Simulation summary

| crystal | space group | system | theory | result | measured |
|---|---|---|---|---|---|
| MgCdSiGeO$_6$ | R3, no. 146 | +1.5% biaxial strain in the (0001) plane | HSE06@PBE | computed direct band gap 4.275 eV | - |
| tin aluminum hafnium oxide SnAl$_2$HfO$_6$ | P4/mmm, no. 123 | at 2 GPa | PBE | volume per atom 10.2 Å3/atom | - |
| tungsten ruthenium carbide WRuC | R3m, no. 160 | - | PBEsol | electronic density of states near the Fermi level (within about 0.2 eV) 0.612 states/eV per atom; mean Fermi velocity ⟨v$_F$⟩ 3.395 10⁵ m/s; direction-averaged ω$_p$ 4.234 eV; in-plane Drude plasma frequency 4.865 eV; c-axis Drude plasma frequency 2.539 eV; orientation-averaged ρλ product 10.54 10⁻¹⁶ Ω m² | - |
| Pb$_2$Hg$_2$SeTe$_3$ | Cm, no. 8 | - | PBE | cell length a 16.09 Å; unit-cell edge length b 4.585 Å; cell length c 7.944 Å; mass per unit volume 7.338 g cm⁻³; mean nearest-neighbour (NN) spacing 2.847 Å; lattice angle β of the conventional cell 99.34 deg | - |
| NbCd | Pmma | -0.5% biaxial strain in the (001) plane | CHGNet 0.3.0 (machine-learned potential) | strain energy per atom 0.548 meV/atom; avg. in-plane stress (+ = tension) -0.939 GPa | - |
| B1 zinc telluride | - | - | r2SCAN | volume per atom 23.4 Å3/atom | ZnTe (F-43m): volume 28.22 Å³/atom (diffraction) |
| matlockite (PbFCl) | - | - | GW (G₀W₀@PBE) | computed direct band gap 4.776 eV | band gap 5.2 eV (single crystal, reflection spectroscopy) |
| beta-copper(I) chloride | - | -3% uniaxial strain along [11-20] | PBE | cell length c 6.371 Å; mass per unit volume 4.149 g cm⁻³; mean nearest-neighbour (NN) spacing 2.320 Å; minimum first-shell distance around Cu 2.320 Å; longest Cu bond length in the first coordination shell 2.361 Å; mean transverse strain ε$_{trans}$ 1.121 % | unstrained CuCl (P63mc): a = 3.91, c = 6.42 Å (high-temperature form, above 412 C); unstrained CuCl (zincblende, F-43m): density 4.136 g/cm³ |
| rutile TiO2 | P42/mnm | +4.5% uniaxial strain along [110] | PBEsol | mean transverse strain ε$_{trans}$ -0.435 % | - |
| InGa$_2$BN$_4$ | Cm, no. 8 | - | PBEsol | mass per unit volume 6.189 g cm⁻³; mean nearest-neighbour (NN) spacing 1.779 Å; cell length a 11.29 Å; unit-cell edge length b 3.111 Å; cell length c 5.478 Å; lattice angle β of the conventional cell 116.4 deg | - |
| sodium fluoride Na$_2$F | P$\bar{3}$m1, no. 164 | - | PBE+SOC | lowest ω$_{opt}$(Γ) (< 0 if imaginary) 89.31 cm^-1 | - |
| Sr2FeTaO6 | P4/mmm | - | PBE | electronic density of states near the Fermi level (within about 0.2 eV) 0.246 states/eV per atom; electron spin polarization in an energy window around E$_F$ -44.93 %; largest local magnetic moment (spin contribution) 3.497 μB | - |